{"compound": "rock-salt TiN", "space_group": "Fm-3m", "system": "(110) surface, 6.0 Å film", "method": "DFT (PBE)", "work function [eV]": 3.3, "lab value": "TiN (Fm-3m): work function = 4.7 eV"}
{"compound": "fcc aluminium", "system": "(111)-oriented surface, 9.2 Å film", "method": "WC", "work function [eV]": 4.1, "lab value": "work function = 4.25 eV (fcc, (111) face)"}
{"compound": "C1 Hf2 N1", "space_group": "C2/m, no. 12", "system": "(010)-oriented surface, 8.1 Å film", "method": "rev-vdW-DF2", "work function [eV]": 3.5}
{"compound": "ordered Rb3P0.5As0.5", "space_group": "P-6m2, no. 187", "system": "(11-20)-oriented surface, 12.2 Å film", "method": "DFT (PBE)", "remark": "doubtful: the cells may differ in a second way, such as a distortion that only some of them made, so their differences needn't come from the stated change", "work function [eV]": 2.1}
{"compound": "beta-MgPd3", "space_group": "Pm-3m", "system": "(111) surface, 9.0 Å film", "method": "DFT-LDA", "work function [eV]": 4.9}
{"compound": "half-Heusler ScNiSb", "space_group": "F-43m, no. 216", "system": "(110)-oriented surface, 6.4 Å film", "method": "DFT-LDA", "work function [eV]": 3.9}
{"compound": "Co1 Ge1 Ir1 Si1", "space_group": "P21, no. 4", "system": "(100)-oriented surface, 9.2 Å film", "method": "r2SCAN meta-GGA", "work function [eV]": 4.6}
{"compound": "β-tin elemental silicon", "system": "(001)-oriented surface, 12.4 Å film", "method": "DFT (PBEsol)", "work function [eV]": 4.6, "lab value": "Si (Fd-3m): work function = 4.8 eV (single crystal, (001) face, clean 2x1 reconstructed surface, doping below 1e18 cm-3, photoemission yield spectroscopy)"}
{"compound": "Ag1 Mg1 Y1", "space_group": "P-62m, no. 189", "system": "(10-10)-oriented surface, 19.6 Å film", "method": "r2SCAN meta-GGA", "work function [eV]": 3.2}
{"compound": "Al4 Ti1", "system": "slab cut parallel to the (100) plane, about 11 Å thick ({210} on the underlying cubic axes), with Ru for the outermost Al", "method": "DFT (PBE)", "work function [eV]": 4.3}
{"compound": "In", "space_group": "Im-3m", "system": "(111) surface, 4.3 Å film", "method": "DFT (PBE)", "work function [eV]": 3.9, "lab value": "In (I4/mmm): work function = 4.12 eV"}
{"compound": "L11 PtPd", "space_group": "R-3m, no. 166", "system": "(11-20)-oriented surface, 9.8 Å film", "method": "r2SCAN meta-GGA", "work function [eV]": 5.1}